Computed values

Crystal & Symmetry & Functional & Volume [A^3/atom] & observed \\
\hline
ZnRuO4 & P21/c & r2SCAN & 10.6 & - \\
Cu3FeS4 & P3m1 & HSE06 & 18.0 & - \\
W7Sb(P2O7)8 & P-1 & r2SCAN+U & 13.1 & - \\
Li13Sn5 & P-3m1 & r2SCAN+rVV10 & 17.8 & volume 18.20 Å³/atom (diffraction) \\
W4Co2C & Fd-3m & r2SCAN & 12.7 & - \\
Mg4Zr & I4/mmm & r2SCAN & 22.3 & - \\
Sr24W7SeO48 & P-1 & r2SCANh & 14.1 & - \\
Zr2Au3 & P4/nmm & PBEsol & 18.7 & - \\
Li3YPt2 & C2/m & r2SCAN & 16.8 & - \\
BaInPb & P63/mmc & r2SCAN+rVV10 & 35.0 & - \\
LaY3Bi8Ta4O28 & P2/m & r2SCANh & 14.6 & - \\
MgNb3Ru4 & I4/mmm & r2SCAN & 15.4 & - \\
Cs2BaP2O7 & P21/c & r2SCAN+rVV10 & 18.3 & volume 18.54 Å³/atom (296 K, diffraction) \\
La2Ti3O9 & C2/m & r2SCAN+rVV10 & 12.4 & - \\
Sr2AgGe3 & Fmmm & r2SCAN & 25.2 & - \\
ScHfSn & P63/mmc & r2SCAN & 21.6 & - \\